Simulation summary

formula; symmetry; system; functional; remark; result; experiment
MoV2TaC4; Pmm2; -; PET-OMAD-S (machine-learned potential); -; compression modulus 299 GPa; -
Nb4Ir4Ga2BiSb; I-4; -; r2SCAN meta-GGA; -; mean atomic volume 19 Å³/atom; -
Ge3Sn6C; R3m; at 1.5 GPa; HSEsol; -; electronic density of states near the Fermi level (within about 0.2 eV) 0.105 states/eV per atom; -
lithium bromide; P4₂/mnm; -; BLYP; without LO-TO splitting; highest-frequency Γ mode without LO–TO splitting 349 cm⁻¹; LiBr (Fm-3m): highest zone-centre phonon 170 cm⁻¹ (film, far-infrared transmission)